With PET-OMat-S (machine-learned potential), we obtain for YCo2GeAs (Fmm2) a V/N of 15.9 Å³/atom.

With GGA-PBEsol, we obtain for ZnBiInS4 (Imma) a V/N of 22.8 Å³/atom.

With GGA-PBEsol, we obtain for rubidium lithium zirconium telluride (Rb2Li2ZrTe4) (C222) a V/N of 34.5 Å³/atom.

With DFT-LDA, we obtain for Pb5SSe3Te (R3m) a V/N of 28.5 Å³/atom.

With rev-vdW-DF2, we obtain for ordered Sn0.5Si0.125Ge0.375 (Pmm2) a V/N of 29.8 Å³/atom.

Calculations on Si2C (I-4m2) with vdW-DF-cx yield a V/N of 13.3 Å³/atom.

With DFT-LDA, we obtain for Zn3SnO (Pm-3m) a V/N of 15.0 Å³/atom.

With rev-vdW-DF2, we obtain for Mn2Ge (P63/mmc) a V/N of 12.5 Å³/atom.

With DFT-LDA, we obtain for intermetallic Ni5Au (P4/mmm) a V/N of 11.3 Å³/atom.

Calculations on rubidium thallium indium oxide (Rb2TlInO4) (P2/m) with MACE-MPA-0 (machine-learned potential) yield a V/N of 16.8 Å³/atom.

With r2SCAN meta-GGA, we obtain for barium silver cadmium sulfide (Ba2Ag2Cd2S5) (C2/m) a V/N of 24.7 Å³/atom.

Calculations on lead tin sulfide (Pb3SnS4) (R-3m) (external pressure of 6 GPa) with HSE06 hybrid DFT yield a V/N of 24.0 Å³/atom.

Calculations on As2OSSe (P1) (under biaxial strain of -1.6% in the (010) plane) with HSE06+D3(BJ) yield a V/N of 19.7 Å³/atom.

With r2SCAN+rVV10, we obtain for intermetallic V6Mo3MnCr2 (Cmmm) (under uniaxial strain of +1.2% in the [010] direction) a V/N of 13.1 Å³/atom.

Calculations on magnesium beryllium zinc selenide (MgBeZn2Se4) (P3m1) with r2SCAN meta-GGA yield a V/N of 22.2 Å³/atom.

With rVV10, we obtain for AgGaP2S4Se2 (P1) a V/N of 22.5 Å³/atom.

With GGA-PBEsol, we obtain for magnesium bismuth nitride (Mg6Bi2N) (Fm-3m) a V/N of 20.3 Å³/atom.

With GGA-PBEsol, we obtain for ordered K3AuSe1.5S0.5 (R3) a V/N of 33.3 Å³/atom.

Calculations on OsOBr2 (Immm) with vdW-DF-cx yield a V/N of 20.2 Å³/atom.

With r2SCAN meta-GGA, we obtain for B3CFe4Y4 (I4mm) a V/N of 15.6 Å³/atom.

Calculations on intermetallic NiCu (Pm-3m) with AM05 yield a V/N of 10.8 Å³/atom.

With r2SCAN0, we obtain for magnesium scandium hafnium oxide (MgSc2HfO6) (R3) a V/N of 11.4 Å³/atom.

With vdW-DF-cx, we obtain for intermetallic Mo6RhAl (Pm-3) a V/N of 15.1 Å³/atom.

Calculations on tungsten vanadium carbide (W4VC5) (P-6m2) with r2SCAN+SOC yield a V/N of 10.2 Å³/atom.

With GGA-PBEsol, we obtain for aluminum antimonide (Al7Sb) (P-6m2) a V/N of 17.9 Å³/atom.

Calculations on Co2AlGe (P4/mmm) with SevenNet-0 (machine-learned potential) yield a V/N of 11.9 Å³/atom.

With GGA-PBEsol, we obtain for intermetallic NiCuAl2 (I-4m2) a V/N of 12.4 Å³/atom.

Calculations on Sb2S3 (P21/m) with DFT-LDA yield a V/N of 23.9 Å³/atom. Measurements on Sb2S3 (Pnma) find a volume of 24.37 Å³/atom (diffraction).

Calculations on AsMoP (Cmc21) (under biaxial strain of -1.5% in the (001) plane) with DFT-LDA yield a V/N of 15.0 Å³/atom.

With SevenNet-l3i5 (machine-learned potential), we obtain for Hf2TiVN2 (Pm) a V/N of 13.4 Å³/atom.

With AM05, we obtain for Bi2VSbO8 (I-4) (at 20 GPa) a V/N of 11.8 Å³/atom.

With r2SCAN meta-GGA, we obtain for intermetallic La2Rh2Ag (P2/m) (under biaxial strain of +1.2% in the (001) plane) a V/N of 24.0 Å³/atom.